DFT results

r²SCAN run on Zr₅Co₂Au (space group No. 140) finished: Co-site μ_spin magnitude (incl. SOC) = 0.61 μB
r²SCAN run on MoAl2 (space group Cmcm) finished: modulus of elasticity in shear = 109 GPa, Young's modulus = 265 GPa, Poisson's ratio σ = 0.22, crystallographic density D_x = 5.53 g/cc, bulk modulus B = 156 GPa, A^U = 0.98
r²SCAN run on Y₄RuPt₃ (space group No. 123) finished: ω_p = 5.43 eV, rms Fermi velocity ⟨v_F²⟩^(1/2) = 7.64 ×10⁵ m/s, λ × ρ_0 = 13.3 ×10⁻¹⁶ Ω m², ħω_p,min = 5.08 eV, maximum plasma frequency = 6.08 eV, electrical resistivity times electron mean free path (ρ·λ) for transport along the best axis = 10.8 ×10⁻¹⁶ Ω m²
r²SCAN run on Fe₃Rh₄Sn (space group No. 123) finished: site-resolved magnetic moment (Rh) = 0.21 μB
r²SCAN run on Ru2TiAl (space group P4/mmm) finished: E_f = -0.83 eV/atom
r²SCAN run on M'-type erbium tantalate finished: number of 5d electrons per erbium atom in filled states = 1.1, occupied Er 5d band center relative to the valence band maximum = -2.91 eV, number of 5d electrons per tantalum atom in filled states = 2.3, occupied Ta 5d band center relative to the valence band maximum = -3.55 eV, number of 2p electrons per oxygen atom in filled states = 4.9, occupied O 2p band center relative to the valence band maximum = -2.20 eV
GW (G0W0@r2SCAN) run on ordered Cd₀.₂Zn₀.₈Se (space group No. 119) finished: theoretical bandgap energy = 2.38 eV; vs experimental value: Cd0.2Zn0.8Se (alloy, zincblende, F-43m): band gap = 2.37 eV (film, 300 K, spectroscopic ellipsometry)
r²SCAN run on Ra₂NpN₃ (space group No. 67) finished: NN Np–N separation = 1.96 Å, NN Ra–N separation = 2.96 Å